| Formula | Symmetry | Method | Calculated band gap including spin-orbit coupling [eV] | measured |
|---|---|---|---|---|
| CaIrPtGe₂ (calcium iridium platinum germanide) | P4/nmm | r2SCAN meta-GGA | 0.00 | - |
| GaCrSnO₆ (gallium chromium tin oxide) | P4₂nm | r²SCAN+U | 0.00 | - |
| SrIrO3 | R-3c | r2SCAN meta-GGA | 0.00 | SrIrO3 (Pnma): band gap 0 eV (a metal, no gap) |
| KHgPd₂F₈ (potassium mercury palladium fluoride) | P1̄ | r2SCAN meta-GGA | 0.00 | - |